Simulation summary

When chalcopyrite MgSiAs2 is calculated with PBEsol, the ρ is 3.603 g cm⁻³, the average nearest-neighbor distance is 2.421 Å, the a-axis lattice constant is 5.932 Å, the c is 10.59 Å and the mean interatomic distance between arsenic and its 2 nearest neighbouring atoms is 2.356 Å. When it is measured, a = 5.908, c = 10.6 Å.
We ran PBE+D3(BJ) on tetragonal Mg3PbO4 (I4mm) and found that its ρ is 4.354 g cm⁻³, its average nearest-neighbor distance is 2.035 Å, its a-axis lattice constant is 5.634 Å, its c is 8.267 Å and its mean interatomic distance between magnesium and its 4 nearest neighbouring atoms is 2.003 Å.
When rhombohedral B8N4AsP3 (R3m) is calculated with PBEsol, the ρ is 3.602 g cm⁻³, the average nearest-neighbor distance is 1.688 Å, the a-axis lattice constant is 5.838 Å, the c is 14.54 Å, the mean interatomic distance between phosphorus and its 4 nearest neighbouring atoms is 1.884 Å and the mean interatomic distance between arsenic and its 4 nearest neighbouring atoms is 1.939 Å.
When monoclinic ordered Hf0.125Zr0.875C (C2/m) is calculated with r2SCAN, the ρ is 7.286 g cm⁻³, the average nearest-neighbor distance is 2.345 Å, the a-axis lattice constant is 11.52 Å, the b lattice parameter is 6.652 Å, the c is 5.762 Å and the conventional-cell β is 109.5 °.